First-principles data

[PET-OMat-S (machine-learned potential)] orthorhombic Cr5Fe in Cmmm, No. 65: average volume per atom = 11.5 Å3/atom
[r2SCAN-L] bcc metallic silver: average volume per atom = 17.9 Å3/atom [experimental value: Ag (Fm-3m): volume = 16.87 Å³/atom (diffraction)]
[DFT (PBEsol)] trigonal copper(II) sulphide in P3m1, No. 156: average volume per atom = 16.9 Å3/atom [experimental value: CuS (P63/mmc): volume = 16.97 Å³/atom (diffraction)]
[DFT (PBEsol)] monoclinic ScVTa2O8 in P2, No. 3, (001) biaxial strain, ε = +3%: average volume per atom = 11.5 Å3/atom
[MACE-MPA-0 (machine-learned potential)] tetragonal Mn4CoPd15 in P4/mmm, No. 123: average volume per atom = 15.3 Å3/atom
[SevenNet-l3i5 (machine-learned potential)] Nb3Co4Ge4 in Immm: average volume per atom = 14.1 Å3/atom
[SevenNet-0 (machine-learned potential)] tetragonal Co3Ga2Al in I4/mmm, No. 139, I4/mmm ordered phase, 56% dissimilar pairs: average volume per atom = 11.9 Å3/atom
[HSE06 hybrid DFT] monoclinic CaSb4 in P21/c, No. 14: average volume per atom = 36.4 Å3/atom
[r2SCAN meta-GGA] rhombohedral Ca4RuO6 in R-3c, No. 167, ε_[0001] = -2.4%, uniaxial: average volume per atom = 12.7 Å3/atom
[r2SCAN+rVV10] trigonal Pt2Ni3Si4 in P3m1, No. 156: average volume per atom = 13.8 Å3/atom
[MACE-MPA-0 (machine-learned potential)] layered lithium chromite in R-3m, No. 166, ε_[0001] = +1.6%, uniaxial (remark: not the ground state): average volume per atom = 9.4 Å3/atom [experimental value: unstrained LiCrO2 (R-3m): volume = 8.76 Å³/atom (diffraction)]
[DFT (PBEsol)] monoclinic Ta2MoGe2Si4 in C2, No. 5: average volume per atom = 14.5 Å3/atom
[MEAM (force field)] tetragonal Fe5Pt3 in I-4m2, No. 119: average volume per atom = 13.0 Å3/atom
[BEEF-vdW] monoclinic Mg8Cu5AuGe2 in C2/m, No. 12, pressure: 8 GPa: average volume per atom = 15.5 Å3/atom
[HSE06 hybrid DFT] Pd5Co2Sn in I4/mmm: average volume per atom = 15.1 Å3/atom
[PBEsol+U] L12 lanthanum tristannide in Pm-3m, No. 221: average volume per atom = 26.5 Å3/atom [experimental value: volume = 27.34 Å³/atom (diffraction)]